DFT results

DFT-PBEsol gives HfZrCN (space group R3m, rhombohedral) ((0001)-plane biaxial strain: -0.75%) a volume of 11.9 Å^3/atom.
PBE+D4 predicts that a sheet of Sb2Te3 has a lowest ω_opt(Γ) (< 0 if imaginary) of 48.41 cm⁻¹.
mBJ gives AlN (+2% strain along the [0001] axis, no transverse cell relaxation) a harmonic mean of the directional hole effective masses of 0.850 m₀.
DFT-PBEsol gives TaNbP2 (space group Imm2) (+3% biaxial strain in the (100) plane) a d_max from P to its first coordination shell of 2.562 angstrom and an out-of-plane strain normal to (100) of -2.410 %.
PBE+D3(BJ) gives PbZnI4 (space group P3m1) a harmonic mean of the directional hole effective masses of 0.800 m₀.
DFT-PBEsol gives Fe (space group Fm-3m, cubic) (remark: doubtful) a volume of 9.8 Å^3/atom. In experiments on Fe (Im-3m), the volume is 11.78 Å³/atom (298 K, diffraction).
DFT-PBEsol gives orthorhombic InS (space group Pnnm, orthorhombic) ([100]–[001] shear strain: +1.5%) an average nearest-neighbor distance of 2.516 angstrom, a minimum distance from S to its nearest neighbors of 2.516 angstrom and a d_max from S to its first coordination shell of 2.576 angstrom.
revPBE gives PtPd (space group I41/amd, tetragonal) ([001]–[110] shear strain: +2.4%) an average DOS within approximately ±0.2 eV of the Fermi level of 2.024 states/eV per atom, a Fermi-surface average of vF of 2.542 10⁵ m/s, a total energy per atom referenced to zero strain of 2.010 meV/atom and a stress in shear of 1.871 GPa.
DFT-PBEsol gives Ge3Si5 (space group Pmm2) (+1% biaxial strain in the (001) plane) a volume of 21.4 Å^3/atom.
SevenNet-0 (machine-learned potential) gives beta-Ta (space group P42/mnm) (-0.5% biaxial strain in the (001) plane) a total energy per atom referenced to zero strain of 0.551 meV/atom and an average in-plane stress (tensile positive) of -0.955 GPa.
DFT-r2SCAN gives cubic BaTiO3 (space group Pm-3m, cubic) a computed energy gap of 2.31 eV. Measurements on it find a band gap of 3.41 eV (thermal gap from high-temperature equilibrium conductivity (above 600 C), conductivity minimum vs PO2).
SevenNet-0 (machine-learned potential) predicts that Y2ScBiO6 (space group R3, rhombohedral) has a VRH shear modulus G of 47.70 GPa, a Young's modulus (Voigt–Reuss–Hill average) of 128.0 GPa, a C11 of 226.1 GPa, a C12 of 130.6 GPa, a C13 of 98.92 GPa and a C33 of 149.0 GPa.
DFT-PBE predicts that Mg2Zn4SSe5 (space group P3m1, trigonal) has a bulk modulus B0 of 53 GPa.
PBE+U gives EuAuSiGe2 (space group Cmmm, orthorhombic) a net spin moment of 1.41 μ_B/atom.
PET-OMat-S (machine-learned potential) predicts that rock-salt GeC (space group Fm-3m) (remark: doubtful: it includes the strain energy of another functional's geometry) has an energy per atom referenced to the P63/mmc structure of 382.2 meV/atom.
DFT-PBEsol gives Cu3Ti-type Cu3Sn ((001)-plane biaxial strain: +3.6%) (remark: doubtful) a total energy per atom referenced to zero strain of 14.78 meV/atom.